Formula	Space group	System	Method	Enthalpy of formation [eV/atom]	measured
CaEr₄Sn₄Te₁₁	#2	-	DFT (r2SCAN)	-1.08	-
A15 V3Pt	Pm-3n	-	DFT (PBEsol)	-0.45	-
RbSrAu₂Sb₂	#164	-	r2SCAN+rVV10	-0.73	-
Na₂MgGeS₄	#7	-	r2SCAN+rVV10	-1.15	-
YBi3O2S4	P4mm	-	r2SCAN+rVV10	-1.37	-
La₂Zn₅Pb	#63	-	DFT (r2SCAN)	-0.47	-
LaAlSi₂	#164	-	DFT (PBEsol)	-0.55	-
Tl₃(OH)₂Cl	#12	-	vdW-DF-cx	-0.85	-
PtCu₂Be₃	#166	-	DFT (r2SCAN)	-0.24	-
SbTe₂	#164	-	vdW-DF3-opt2	-0.04	-
BaSr₃	#225	-	DFT (r2SCAN)	0.01	-
TlSe	R-3m	-	r2SCAN+rVV10	-0.23	TlSe (I4/mcm): formation enthalpy = -61.3 kJ/mol, or -0.318 eV/atom (298 K)
MgSbAs	#24	-	r2SCAN+rVV10	-0.33	-
GaSnO(BO3)	Pmc21	-	r2SCAN+rVV10	-2.11	-
Li5NbAl2	R-3m	-	DFT (r2SCAN)	0.03	-
Ra₅Ge₃	#140	-	DFT (r2SCAN)	-0.47	-
Rb₂SiF₆	#225	-	DFT (r2SCAN)	-3.42	formation enthalpy = -2838 kJ/mol, or -3.268 eV/atom (single crystal, 298 K)
ThSb2N	I4/mmm	-	r2SCAN+rVV10	-1.02	-
half-Heusler ZrCoAs	-	-	DFT (r2SCAN)	-0.89	-
cubic BaZrO₃	#221	-	DFT (PBEsol)	-3.38	formation enthalpy = -1780 kJ/mol, or -3.689 eV/atom (298 K, Barin's thermochemical tables)
Rb₂NbVO₆	#11	-	DFT (PBEsol)	-2.45	-
BaSrGeO₄	#62	-	DFT (r2SCAN)	-2.74	-
Sc₂PtZn	#225	-	DFT (PBEsol)	-0.83	-
NaMg₄AlP₄	#12	without spin polarization	DFT (r2SCAN)	-0.78	-